Relaxed structures from a DFT study of interstitial C in YF3 (Pnma)

They can include metastable forms and reference structures, such as a clean host or a free molecule. Learned potentials proposed many of the starting structures, and made any amorphous part.

A periodic cell (CF72Y24, charge -2), relaxed in DD-RSH-CAM with forces of up to 0.16 eV/Å left:
97
Lattice="6.3732 -6.8609 4.3766 -6.3732 -6.8609 -4.3766 6.3732 0 -8.7532" pbc="T T T"
F 2.098 -6.518 -11.469
Y 2.314 -8.579 -10.668
F 0.985 -7.287 -9.305
F 3.071 -5.204 -9.083
Y 5.438 -1.676 -9.071
Y 5.562 -8.613 -8.994
Y 0.84 -5.118 -8.549
F 3.248 -8.561 -8.362
F 5.074 -10.774 -8.182
F -1.037 -6.384 -8.183
F 5.31 -6.374 -8.19
F 5.288 -3.823 -8.214
F 8.423 -6.427 -7.192
F 2.113 -3.841 -7.152
F 2.091 -10.747 -7.141
F 2.066 -6.39 -7.124
F 8.491 -3.857 -7.123
F 0.152 -8.586 -6.999
F 6.48 -1.712 -6.97
Y 3.982 -5.136 -6.864
Y 3.937 -12.016 -6.795
F 8.515 -11.007 -6.831
F 6.165 -8.434 -6.766
Y 8.449 -8.697 -6.666
Y 2.314 -8.566 -6.318
Y 2.351 -1.708 -6.298
F 6.133 -11.988 -6.163
F 6.155 -5.107 -6.155
F -2.082 -7.359 -6.062
F -0.164 -5.131 -6.117
F 4.118 -9.866 -5.962
F 4.09 -7.24 -5.98
F 4.193 -3.001 -5.966
F 4.188 -0.418 -5.946
F 1.005 -9.866 -4.958
F 7.339 -9.83 -4.965
F 1.035 -7.306 -4.96
F 7.37 -7.292 -4.939
F 9.292 -5.151 -4.856
F 1.064 -2.986 -4.935
F 7.361 -2.99 -4.939
F 2.969 -12.027 -4.793
F 2.991 -5.086 -4.819
F -3.009 -5.506 -4.661
Y -0.839 -8.584 -4.628
Y 5.46 -8.548 -4.612
Y 5.507 -1.707 -4.629
Y 7.183 -5.172 -4.157
Y 0.831 -11.985 -4.07
Y 0.854 -5.124 -4.106
F -3.045 -8.567 -3.993
F 3.308 -8.56 -3.959
F -1.028 -3.864 -3.866
F 3.338 -1.71 -3.925
F -1.056 -10.732 -3.827
F 5.338 -10.739 -3.822
F 9.811 -8.57 -3.8
F 5.299 -6.395 -3.83
F 11.624 -6.416 -3.8
F 5.327 -3.863 -3.8
F -0.9 -6.476 -3.746
F 2.166 -10.727 -2.788
F 2.182 -6.375 -2.787
F 8.489 -6.431 -2.751
F 2.177 -13.256 -2.685
F 0.174 -8.612 -2.662
F 2.147 -3.839 -2.713
F 6.547 -8.537 -2.582
F 0.181 -1.711 -2.636
Y -2.326 -5.206 -2.47
Y 4.05 -11.986 -2.366
Y 4.022 -5.127 -2.422
Y 2.334 -1.674 -1.874
F -0.201 -11.971 -1.755
Y 2.268 -8.54 -1.813
F 6.196 -5.158 -1.75
F -0.195 -4.995 -1.794
F -2.189 -9.857 -1.661
F 4.315 -9.801 -1.703
F -2.152 -7.321 -1.652
F -2.242 -2.957 -1.686
F 4.236 -7.245 -1.647
F 4.214 -3 -1.618
F 0.924 -7.009 -0.742
F 0.957 -0.419 -0.575
F 7.444 -7.273 -0.53
F 1.007 -2.943 -0.54
F 2.319 -10.396 -0.421
F 3.027 -5.117 -0.391
Y 5.574 -8.554 -0.303
C 1.137 -9.594 0
Y 0.784 -5.073 0.248
Y 0.706 -11.897 0.36
F 3.539 -8.413 0.421
F 5.369 -6.405 0.564
Y 3.985 -5.174 1.918
F 4.149 -7.257 2.736

A periodic cell (CF72Y24, charge -3, net moment 1 μB), relaxed in DD-RSH-CAM with forces of up to 0.10 eV/Å left:
97
Lattice="6.3732 -6.8609 4.3766 -6.3732 -6.8609 -4.3766 6.3732 0 -8.7532" pbc="T T T"
F -0.116 -5.92 -10.794
Y 2.433 -8.625 -10.661
F 1.199 -7.369 -9.263
Y 1.047 -4.919 -9.081
Y 5.604 -8.591 -8.996
F 3.327 -5.272 -9.029
Y 5.596 -1.679 -9.041
F 3.405 -8.627 -8.389
F -0.981 -6.345 -8.297
F 5.348 -10.74 -8.197
F 5.436 -6.444 -8.157
F 5.408 -3.84 -8.18
F 2.137 -10.753 -7.204
F 8.568 -6.379 -7.161
F 2.213 -3.909 -7.168
F 2.149 -6.382 -7.134
F 8.575 -3.857 -7.128
F 0.071 -8.552 -7.02
F 6.522 -8.531 -6.953
F 6.552 -1.712 -6.972
Y 4.145 -11.968 -6.763
Y 4.027 -5.156 -6.836
C 8.372 -10.87 -6.693
Y 2.213 -8.477 -6.499
Y 8.752 -8.618 -6.256
F 6.226 -5.085 -6.174
F -2.088 -7.308 -5.97
F 4.176 -7.283 -6.019
F 4.184 -2.958 -6.023
F 4.113 -0.465 -6.042
F 3.825 -9.713 -5.911
F -0.263 -5.212 -5.889
F 5.821 -10.676 -5.742
F 1.053 -9.833 -4.987
F 7.352 -7.18 -4.99
F 1.091 -2.984 -4.976
F -5.287 -7.316 -4.944
F 1.069 -7.312 -4.922
F 9.37 -5.118 -4.901
F 7.413 -2.98 -4.947
F 3.073 -11.999 -4.805
F -3.285 -5.193 -4.813
F 3.029 -5.136 -4.765
Y 5.471 -8.657 -4.679
Y 5.545 -1.621 -4.732
Y -0.797 -8.573 -4.6
F 7.531 -9.455 -4.45
Y 7.226 -5.143 -4.15
Y 0.919 -11.993 -4.103
F -2.95 -8.673 -3.982
F 9.829 -8.539 -4.016
F 11.582 -6.411 -4.038
Y 0.848 -5.145 -4.044
F 5.359 -3.845 -3.851
F -0.978 -10.733 -3.84
F 5.32 -6.383 -3.84
F -0.964 -3.826 -3.764
F 3.5 -1.697 -3.849
F 3.475 -8.504 -3.743
F -0.991 -6.466 -3.737
F 5.411 -10.618 -3.499
F 2.232 -10.714 -2.761
F -4.045 -6.67 -2.849
F 8.554 -6.41 -2.814
F 2.237 -13.278 -2.741
F 2.184 -6.403 -2.706
F 2.208 -3.834 -2.74
F 0.247 -8.598 -2.601
F 0.286 -1.687 -2.64
F 6.407 -8.428 -2.461
Y 4.073 -5.135 -2.468
Y 4.145 -12.005 -2.426
Y -2.396 -5.078 -2.448
Y 8.633 -8.602 -2.133
F -0.076 -11.999 -1.862
Y 2.433 -1.708 -1.919
Y 2.416 -8.574 -1.843
F -0.051 -5.129 -1.765
F 6.249 -5.144 -1.775
F -2.061 -9.898 -1.652
F -2.054 -7.376 -1.601
F 4.241 -7.23 -1.566
F 4.289 -3.014 -1.621
F -1.965 -2.946 -1.627
F 4.213 -9.851 -1.489
F 1.057 -9.861 -0.558
F 7.527 -7.285 -0.555
F 1.096 -2.978 -0.554
F 1.074 -7.3 -0.543
F 3.065 -5.109 -0.424
Y 5.591 -8.554 -0.265
Y 0.875 -5.133 0.271
Y 0.936 -12.054 0.352
F 3.388 -8.512 0.411
F 5.43 -6.41 0.519
Y 4.095 -5.18 1.926
F 4.299 -7.32 2.621

A periodic cell (CF72Y24, charge -4), relaxed in DD-RSH-CAM:
97
Lattice="6.3732 -6.8609 4.3766 -6.3732 -6.8609 -4.3766 6.3732 0 -8.7532" pbc="T T T"
F -0.083 -5.958 -10.833
Y 2.444 -8.636 -10.652
F 1.204 -7.391 -9.24
Y 1.142 -4.889 -9.245
Y 5.602 -8.601 -8.974
F 3.398 -5.352 -8.99
Y 5.591 -1.64 -9.021
F 3.393 -8.62 -8.401
F -1.05 -6.368 -8.294
F 5.336 -10.725 -8.178
F 5.416 -3.841 -8.167
F 5.471 -6.449 -8.139
F 2.134 -10.763 -7.21
F 8.557 -6.36 -7.165
F 2.253 -3.886 -7.198
F 2.156 -6.376 -7.102
F 8.58 -3.847 -7.132
F 0.053 -8.551 -7.015
F 6.546 -1.72 -6.952
F 6.431 -8.543 -6.909
Y 4.142 -11.981 -6.761
Y 4.031 -5.152 -6.832
C 8.434 -10.899 -6.698
Y 2.194 -8.464 -6.517
Y 8.737 -8.745 -6.304
F 6.225 -5.077 -6.162
F -2.086 -7.316 -5.959
F 4.167 -7.258 -6.015
F 4.191 -2.953 -6.01
F 4.108 -0.473 -6.05
F 3.809 -9.668 -5.939
F -0.259 -5.2 -5.898
F 5.684 -10.783 -5.656
F 1.042 -9.834 -4.997
F 7.326 -7.194 -4.978
F 1.104 -2.985 -4.994
F -5.297 -7.31 -4.935
F 1.076 -7.314 -4.93
F 9.345 -5.111 -4.912
F 7.414 -2.984 -4.938
F 3.03 -11.994 -4.831
F -3.262 -5.21 -4.833
F 3.034 -5.12 -4.76
Y 5.442 -8.656 -4.688
Y 5.541 -1.614 -4.727
Y -0.796 -8.576 -4.599
F 7.481 -9.487 -4.477
Y 7.221 -5.155 -4.15
Y 0.907 -11.989 -4.088
Y 0.859 -5.145 -4.054
F -2.943 -8.689 -3.98
F 9.812 -8.573 -4.02
F 11.509 -6.399 -4.033
F -0.995 -10.732 -3.851
F 5.304 -6.376 -3.837
F -0.92 -3.818 -3.77
F 5.361 -3.845 -3.845
F 3.496 -1.7 -3.842
F 3.447 -8.476 -3.749
F -0.952 -6.48 -3.747
F 5.275 -10.514 -3.451
F 2.233 -10.705 -2.767
F -4.01 -6.712 -2.83
F 8.546 -6.425 -2.826
F 2.242 -13.277 -2.75
F 2.193 -6.397 -2.71
F 2.211 -3.822 -2.743
F 0.321 -1.663 -2.673
F 0.266 -8.604 -2.623
F 6.416 -8.417 -2.456
Y 4.073 -5.121 -2.469
Y 4.14 -12.003 -2.422
Y -2.351 -5.061 -2.401
Y 8.631 -8.603 -2.136
F -0.084 -11.998 -1.906
Y 2.43 -1.691 -1.905
Y 2.418 -8.566 -1.846
F 0.024 -5.129 -1.763
F 6.244 -5.147 -1.773
F -2.055 -9.917 -1.64
F -2.012 -7.416 -1.601
F 4.246 -7.223 -1.578
F 4.288 -3.012 -1.624
F -1.857 -2.922 -1.631
F 4.183 -9.84 -1.435
F 1.048 -9.842 -0.578
F 7.525 -7.278 -0.557
F 1.093 -2.96 -0.551
F 1.075 -7.308 -0.54
F 3.063 -5.107 -0.436
Y 5.593 -8.551 -0.266
Y 0.887 -5.121 0.279
Y 1.008 -11.97 0.426
F 3.388 -8.477 0.404
F 5.417 -6.413 0.5
Y 4.092 -5.201 1.934
F 4.307 -7.317 2.615

A periodic cell (CF72Y24), relaxed in HSE06 with forces of up to 0.11 eV/Å left:
97
Lattice="6.3732 -6.8609 4.3766 -6.3732 -6.8609 -4.3766 6.3732 0 -8.7532" pbc="T T T"
F 2.042 -6.444 -11.537
Y 2.357 -8.566 -10.659
F 1.047 -7.295 -9.301
F 2.987 -5.145 -9.25
Y 5.544 -8.552 -9.027
Y 5.544 -1.738 -9.027
Y 0.841 -5.145 -8.526
F 3.339 -8.572 -8.377
F -1.053 -6.426 -8.259
F 5.303 -10.722 -8.245
F 5.357 -6.465 -8.128
F 5.357 -3.824 -8.128
F 8.416 -10.707 -7.16
F 2.139 -10.726 -7.104
F 2.15 -6.419 -7.131
F 2.15 -3.871 -7.131
F 0.156 -8.567 -6.982
F 6.542 -8.581 -6.973
F 8.566 -6.44 -7.041
F 8.566 -3.849 -7.041
F 6.542 -1.709 -6.973
Y 4.033 -5.145 -6.864
Y 4.02 -12.006 -6.842
Y 2.356 -8.585 -6.319
Y 8.73 -8.584 -6.282
F -0.16 -5.145 -6.258
Y 2.356 -1.704 -6.319
F 6.207 -12.006 -6.201
F 4.244 -9.857 -6.063
F 6.223 -5.145 -6.115
F 4.244 -0.433 -6.063
F -2.13 -7.271 -6.031
F 4.22 -7.304 -6.015
F 4.22 -2.986 -6.015
F 1.06 -7.308 -4.962
F 1.06 -2.981 -4.962
F 7.421 -9.856 -4.925
F 1.054 -9.849 -4.928
F 7.418 -7.295 -4.911
F 3.112 -5.145 -4.862
F 7.418 -2.995 -4.911
F 3.045 -12.006 -4.783
F -3.384 -5.145 -4.812
F 9.418 -5.145 -4.767
Y 5.533 -8.572 -4.652
Y 5.533 -1.718 -4.653
Y -0.827 -8.555 -4.632
Y 0.949 -5.145 -4.296
Y 0.854 -12.006 -4.126
Y 7.207 -5.145 -4.087
F 3.358 -8.64 -3.991
F 9.712 -8.579 -4.001
F -3.036 -8.545 -3.974
F 3.358 -1.649 -3.991
F 5.32 -10.724 -3.883
F -1.027 -6.401 -3.853
F 11.677 -6.429 -3.868
F -1.027 -3.888 -3.853
F -1.005 -10.715 -3.825
F 5.333 -6.431 -3.811
F 5.333 -3.859 -3.811
F 2.324 -6.5 -2.867
F 2.323 -3.79 -2.867
F 2.142 -13.285 -2.742
F 2.142 -10.726 -2.742
F 8.513 -6.424 -2.727
Y -2.536 -5.145 -2.666
F 6.529 -8.584 -2.606
F 0.173 -8.519 -2.594
F 0.173 -1.77 -2.595
Y 4.023 -12.006 -2.518
Y 4.06 -5.145 -2.406
Y 2.373 -8.577 -1.931
C 0.58 -5.145 -1.91
Y 2.373 -1.713 -1.931
F -0.131 -12.006 -1.813
F 6.253 -5.145 -1.787
F 4.243 -9.88 -1.654
F -2.099 -9.833 -1.665
F -2.18 -7.267 -1.681
F -2.18 -3.022 -1.681
F 4.27 -7.315 -1.609
F 4.27 -2.974 -1.609
F -0.725 -5.144 -1.412
F 1.019 -9.857 -0.584
F 7.427 -7.301 -0.551
F 1.019 -0.433 -0.584
F 1.074 -7.293 -0.525
F 1.073 -2.997 -0.525
Y 5.546 -8.595 -0.255
F 3.136 -5.145 -0.295
Y 0.765 -12.006 0.221
F 3.338 -8.605 0.402
Y 0.919 -5.145 0.448
F 5.369 -6.436 0.552
Y 4.082 -5.145 1.935
F 4.274 -7.317 2.712

A periodic cell (CF72Y24, charge +3, atomic moments summing to 0.8 μB), relaxed in r2SCAN with forces of up to 0.32 eV/Å left:
97
Lattice="6.3732 -6.8609 4.3766 -6.3732 -6.8609 -4.3766 6.3732 0 -8.7532" pbc="T T T"
F 2.128 -6.294 -11.447
Y 2.449 -8.254 -10.683
F 0.998 -7.363 -9.255
F 3.05 -5.185 -9.151
Y 5.519 -8.628 -9.024
Y 5.537 -1.743 -8.977
Y 0.81 -5.134 -8.501
F 3.274 -8.529 -8.426
F 5.25 -10.757 -8.297
F -1.082 -6.407 -8.252
F 5.475 -6.423 -8.157
F 5.442 -3.967 -8.239
F 8.435 -6.288 -7.153
F 2.121 -10.78 -7.093
F 8.48 -10.659 -7.127
F 2.09 -6.445 -7.105
F 2.125 -3.897 -7.104
F 8.157 -3.837 -7.054
F 0.199 -8.611 -6.981
F 6.499 -8.615 -6.963
Y 3.936 -5.191 -6.97
F 6.63 -1.818 -6.903
Y 4.107 -12.024 -6.756
Y 2.353 -8.584 -6.264
Y 8.708 -8.56 -6.324
F -0.127 -5.145 -6.253
F 6.276 -11.982 -6.206
Y 2.399 -1.819 -6.24
F 4.243 -9.851 -6.094
F -2.114 -7.346 -6.103
F 4.258 -7.268 -6.094
F 6.418 -4.783 -6.092
F 4.314 -3.108 -6.011
F 4.34 -0.518 -6.023
C 7.62 -4.255 -5.913
F 7.569 -3.201 -5.067
F 1.041 -9.9 -4.913
F 7.442 -9.838 -4.899
F 1.06 -7.324 -4.883
F 7.385 -7.237 -4.946
F 1.031 -3.015 -4.941
F -5.314 -7.315 -4.831
F 3.048 -5.151 -4.778
F -3.344 -5.123 -4.772
F 3.051 -12.015 -4.742
Y 5.523 -8.611 -4.677
F 9.334 -5.234 -4.736
Y -0.842 -8.596 -4.644
Y 5.441 -1.692 -4.525
Y 0.818 -5.158 -4.207
Y 0.858 -12.027 -4.024
F -3.066 -8.581 -3.974
F 3.312 -8.562 -4.043
F -1.101 -6.413 -3.953
F -1.077 -3.83 -3.955
F 3.284 -1.778 -4.003
F 5.307 -10.725 -3.898
F 9.72 -8.622 -3.939
F 5.235 -6.452 -3.871
F -1.051 -10.74 -3.801
F 11.689 -6.441 -3.832
F 5.535 -3.923 -3.821
Y 7.195 -5.502 -3.593
F 2.137 -13.291 -2.663
F 2.147 -10.73 -2.707
F 2.072 -3.88 -2.699
F 0.079 -8.605 -2.564
F 6.584 -8.443 -2.629
F 2.036 -6.365 -2.612
Y -2.374 -5.029 -2.586
F 8.677 -6.545 -2.549
Y 3.959 -5.126 -2.506
F 0.116 -1.722 -2.537
Y 4.032 -12.006 -2.442
Y 2.349 -8.61 -1.965
F -0.209 -5.122 -2.014
Y 2.317 -1.702 -1.909
F -0.128 -12.045 -1.804
F -2.375 -9.896 -1.707
F 4.271 -9.813 -1.734
F -2.036 -7.185 -1.66
F 4.184 -7.247 -1.662
F 6.162 -5.261 -1.688
F 4.25 -3.009 -1.719
F -2.138 -2.998 -1.642
F 1.017 -9.891 -0.564
F 1.06 -7.413 -0.549
F 7.451 -7.311 -0.49
F 1.097 -3.028 -0.523
Y 5.534 -8.547 -0.289
F 3.101 -5.03 -0.331
Y 0.896 -5.268 -0.215
Y 0.819 -11.986 0.242
F 3.323 -8.564 0.381
F 5.322 -6.456 0.562
Y 4.106 -5.233 1.938
F 4.199 -7.305 2.745

A periodic cell (CF72Y24, charge +1, net moment 1 μB), relaxed in DD-RSH-CAM with forces of up to 0.13 eV/Å left:
97
Lattice="6.3732 -6.8609 4.3766 -6.3732 -6.8609 -4.3766 6.3732 0 -8.7532" pbc="T T T"
F 2.091 -6.403 -11.483
Y 2.309 -8.551 -10.708
F 1.017 -7.307 -9.304
F 3.019 -5.186 -9.102
Y 5.524 -8.635 -8.988
Y 5.508 -1.771 -9.035
Y 0.846 -5.166 -8.489
F 3.338 -8.579 -8.324
F 5.309 -6.39 -8.336
F 5.301 -3.946 -8.347
F 5.224 -10.786 -8.185
F -1.039 -6.418 -8.237
F 2.108 -10.734 -7.105
F 2.136 -6.422 -7.094
F 2.147 -3.882 -7.136
F 8.533 -3.847 -7.094
F 0.143 -8.557 -6.981
F 6.536 -8.574 -6.972
F 8.538 -6.4 -7.05
F 6.493 -1.731 -6.996
Y 3.927 -12.019 -6.786
Y 4.019 -5.157 -6.824
Y 2.324 -8.579 -6.309
Y 2.322 -1.715 -6.32
F 6.173 -12.044 -6.21
Y 8.719 -8.477 -6.244
F -0.175 -5.136 -6.192
F 6.213 -5.15 -6.215
F 4.226 -2.995 -6.059
F 4.189 -9.866 -6.01
F 4.238 -7.304 -6.048
F -2.174 -7.194 -5.955
F 4.167 -0.44 -5.984
F 7.443 -9.91 -5.032
F 1.097 -2.972 -4.968
F 1.019 -9.845 -4.925
F 1.04 -7.299 -4.935
F 7.379 -7.291 -4.92
F 7.385 -2.991 -4.941
F 9.352 -5.158 -4.788
F 3.077 -5.147 -4.82
F 3.028 -12.019 -4.741
Y 5.517 -8.58 -4.648
Y -0.84 -8.534 -4.615
Y 5.508 -1.729 -4.638
Y 0.936 -5.142 -4.17
Y 0.815 -12.007 -4.098
Y 7.191 -5.13 -4.12
F -3.045 -8.555 -3.98
F 3.368 -8.591 -3.956
F 9.674 -8.574 -4
F 5.355 -10.736 -3.88
F 3.371 -1.698 -3.918
F -1.02 -10.713 -3.792
F 11.527 -6.521 -3.799
F 5.33 -6.419 -3.828
F 5.325 -3.875 -3.826
F -0.977 -6.369 -3.74
C -3.168 -4.286 -3.729
F -0.701 -3.819 -3.613
F 2.165 -10.717 -2.764
F 2.231 -6.444 -2.763
F 2.232 -3.86 -2.756
F 2.138 -13.259 -2.69
F 6.547 -8.602 -2.654
F 8.473 -6.418 -2.73
Y 4.047 -12.001 -2.593
F 0.177 -8.532 -2.61
F 0.163 -1.667 -2.535
Y 4.057 -5.158 -2.403
Y -1.912 -5.251 -2.008
Y 2.34 -8.577 -1.923
Y 2.359 -1.723 -1.902
F 6.214 -5.142 -1.764
F -0.214 -12.064 -1.735
F 0.196 -5.213 -1.723
F -2.166 -9.865 -1.627
F 4.234 -9.935 -1.576
F -2.139 -7.396 -1.634
F 4.25 -7.354 -1.614
F -2.25 -3.013 -1.623
F 4.252 -2.957 -1.609
F 0.916 -9.905 -0.621
F 2.695 -11.806 -0.455
F 1.063 -7.349 -0.489
F 7.393 -7.306 -0.534
F 1.046 -3.001 -0.527
F 0.969 -0.458 -0.503
F 3.068 -5.154 -0.353
Y 5.547 -8.611 -0.201
Y 0.55 -12.185 0.338
Y 0.915 -5.158 0.348
F 3.336 -8.528 0.461
F 5.336 -6.416 0.558
F 2.042 -10.695 1.313
Y 4.037 -5.122 1.937
F 4.239 -7.304 2.735

A periodic cell (CF72Y24, charge +3, atomic moments summing to 0.8 μB), relaxed in r2SCAN with forces of up to 0.17 eV/Å left:
97
Lattice="6.3732 -6.8609 4.3766 -6.3732 -6.8609 -4.3766 6.3732 0 -8.7532" pbc="T T T"
F 2.122 -6.396 -11.475
Y 2.404 -8.475 -10.615
F 1.032 -7.28 -9.314
F 3.048 -5.14 -9.147
Y 5.526 -1.679 -9.053
Y 5.441 -8.598 -8.903
Y 0.813 -5.136 -8.582
F 3.287 -8.51 -8.375
F -1.08 -6.46 -8.332
F 5.296 -10.742 -8.246
F 5.532 -6.368 -8.201
F 5.233 -3.838 -8.243
Y 7.193 -4.789 -7.967
F 8.463 -10.704 -7.102
F 2.071 -6.411 -7.074
F 8.507 -6.363 -7.093
F 2.135 -10.72 -7.037
F 6.573 -8.538 -6.983
F 2.037 -3.925 -6.993
F 8.7 -3.746 -6.955
F 6.583 -1.847 -7.001
F 0.117 -8.568 -6.917
Y 3.956 -5.167 -6.88
Y 4.034 -12.008 -6.816
F -0.209 -5.171 -6.389
F 6.246 -12.006 -6.251
Y 2.317 -8.586 -6.283
Y 8.729 -8.567 -6.261
Y 2.35 -1.678 -6.339
F 4.257 -9.808 -6.099
F 4.248 -7.282 -6.093
F 6.16 -5.033 -6.06
F 4.272 -0.479 -6.112
F -2.142 -7.298 -6.026
F 4.183 -3.046 -6.038
F 7.43 -9.832 -4.886
F -5.304 -7.313 -4.897
F 1.094 -7.264 -4.891
F 7.417 -7.253 -4.917
F 7.456 -2.987 -4.878
F 1.053 -2.881 -4.931
F 3.027 -12.028 -4.769
F 1.053 -9.841 -4.833
F -3.325 -5.108 -4.773
F 3.096 -5.258 -4.705
F 9.426 -5.131 -4.731
Y 5.535 -1.742 -4.67
Y -0.84 -8.551 -4.605
Y 5.533 -8.555 -4.649
Y 0.883 -5.026 -4.586
Y 0.809 -12.028 -4.133
F 5.271 -10.738 -3.951
F 3.306 -8.572 -3.977
F 9.683 -8.596 -4.04
Y 7.231 -5.129 -4.024
F 3.32 -1.727 -3.999
F -3.019 -8.522 -3.939
F 11.68 -6.423 -3.898
F -0.945 -6.327 -3.868
F -1.07 -10.715 -3.83
F 5.321 -6.413 -3.808
F -0.907 -3.871 -3.78
F 5.326 -3.832 -3.821
F 2.102 -13.35 -2.752
F 2.056 -3.994 -2.786
F 2.126 -10.856 -2.697
F 1.814 -6.447 -2.665
F 8.519 -6.42 -2.704
Y 3.997 -12.123 -2.584
F 6.456 -8.55 -2.57
Y -2.444 -5.101 -2.595
F 0.123 -1.681 -2.585
F 0.254 -8.476 -2.528
Y 4.107 -5.058 -2.46
Y 2.328 -1.729 -1.952
Y 2.45 -8.895 -1.932
F -0.089 -12.023 -1.823
F 6.241 -5.108 -1.808
F 4.335 -9.969 -1.66
F 4.018 -7.265 -1.709
F 0.059 -5.514 -1.73
F -2.115 -3.027 -1.713
F -2.031 -9.774 -1.639
F -2.059 -7.18 -1.633
F 4.194 -2.989 -1.634
C 1.271 -6.019 -1.519
F 1.203 -7.093 -0.686
F 7.382 -7.26 -0.567
F 1.013 -3.053 -0.567
F 1 -9.785 -0.501
F 2.945 -5.08 -0.409
Y 5.515 -8.524 -0.268
Y 0.814 -12.018 0.259
F 3.273 -8.62 0.33
F 5.244 -6.396 0.47
Y 4.117 -5.13 2.025
F 4.243 -7.304 2.67

A periodic cell (CF72Y24, charge +1, atomic moments summing to 0.7 μB), relaxed in r2SCAN with forces of up to 0.17 eV/Å left:
97
Lattice="6.3732 -6.8609 4.3766 -6.3732 -6.8609 -4.3766 6.3732 0 -8.7532" pbc="T T T"
F 2.189 -6.353 -11.458
Y 2.331 -8.556 -10.689
F 1.043 -7.29 -9.296
F 3.006 -5.18 -9.071
Y 5.532 -8.635 -9
Y 5.51 -1.767 -9.045
Y 0.834 -5.162 -8.465
F 3.311 -8.573 -8.355
F 5.288 -6.401 -8.352
F 5.285 -3.943 -8.372
F -1.058 -6.434 -8.251
F 5.219 -10.772 -8.207
F 2.092 -10.723 -7.087
F 2.108 -6.426 -7.056
F 2.128 -3.867 -7.103
F 8.511 -3.844 -7.083
F 0.122 -8.553 -6.957
F 8.507 -6.402 -7.029
F 6.49 -1.722 -6.977
F 6.514 -8.578 -6.949
Y 3.931 -12.016 -6.807
Y 4.016 -5.159 -6.828
Y 2.329 -8.578 -6.292
Y 8.717 -8.491 -6.253
Y 2.343 -1.715 -6.302
F 6.194 -12.043 -6.207
F -0.167 -5.134 -6.201
F 6.223 -5.149 -6.23
F 4.257 -7.303 -6.075
F 4.261 -3.001 -6.091
F 4.213 -9.874 -6.032
F -2.163 -7.205 -5.977
F 4.205 -0.429 -6.009
F 7.448 -9.915 -5
F 1.032 -9.858 -4.908
F 1.048 -7.298 -4.903
F 7.4 -7.292 -4.89
F 1.114 -2.985 -4.937
F 7.412 -2.997 -4.921
F -5.357 -7.321 -4.833
F 9.376 -5.159 -4.761
F 3.098 -5.145 -4.784
F 3.029 -12.023 -4.743
Y 5.522 -8.572 -4.653
Y 5.526 -1.734 -4.651
Y -0.837 -8.543 -4.621
Y 0.925 -5.151 -4.153
Y 0.797 -12.005 -4.095
Y 7.182 -5.134 -4.109
F -3.065 -8.57 -3.999
F 3.344 -8.592 -3.984
F 9.667 -8.576 -4.005
F 3.349 -1.698 -3.964
F 5.326 -10.725 -3.89
F 5.31 -6.427 -3.851
F -1.052 -10.708 -3.815
F 11.533 -6.515 -3.829
F -1.041 -6.359 -3.788
C -3.118 -4.216 -3.779
F 5.306 -3.866 -3.849
F -0.717 -3.799 -3.6
F 2.151 -10.707 -2.759
F 2.112 -13.27 -2.674
F 2.211 -6.459 -2.744
F 8.46 -6.428 -2.708
F 2.205 -3.854 -2.739
Y 4.028 -12.01 -2.59
F 6.52 -8.608 -2.602
F 0.155 -8.535 -2.576
F 0.148 -1.643 -2.512
Y 4.049 -5.159 -2.419
Y -1.959 -5.252 -2.009
Y 2.347 -8.578 -1.912
Y 2.361 -1.724 -1.909
F -0.182 -12.067 -1.768
F 0.187 -5.242 -1.754
F 6.237 -5.145 -1.794
F -2.106 -7.416 -1.671
F 4.273 -7.348 -1.653
F -2.149 -9.886 -1.639
F 4.258 -9.943 -1.59
F -2.244 -3.007 -1.648
F 4.266 -2.971 -1.637
F 0.945 -9.938 -0.606
F 2.715 -11.846 -0.493
F 1.077 -7.35 -0.46
F 7.423 -7.296 -0.512
F 1.054 -3.016 -0.525
F 3.068 -5.159 -0.352
Y 5.563 -8.595 -0.223
Y 0.579 -12.158 0.342
Y 0.9 -5.166 0.342
F 3.315 -8.507 0.416
F 5.309 -6.421 0.527
F 2.03 -10.674 1.377
Y 4.024 -5.134 1.924
F 4.249 -7.297 2.713
